Volume: calculated and measured

C12H10Co2O11S2 (C2/c)
- calculated, r2SCAN+rVV10: 10.17 Å³/atom
- lab: 10.50 Å³/atom (173 K, diffraction)

C2H6ONCl (P21/m)
- calculated, r2SCAN+rVV10: 9.69 Å³/atom
- lab: 10.42 Å³/atom (298 K, diffraction)

Rb2PtCl6 (Fm-3m)
- calculated, r2SCAN+rVV10: 26.33 Å³/atom
- lab: 26.82 Å³/atom (diffraction)
- lab: 26.81 Å³/atom (diffraction)

C10H8MnN6O4S2 (P-1)
- calculated, r2SCAN+rVV10: 11.2 Å³/atom
- lab: 11.80 Å³/atom (293 K, diffraction)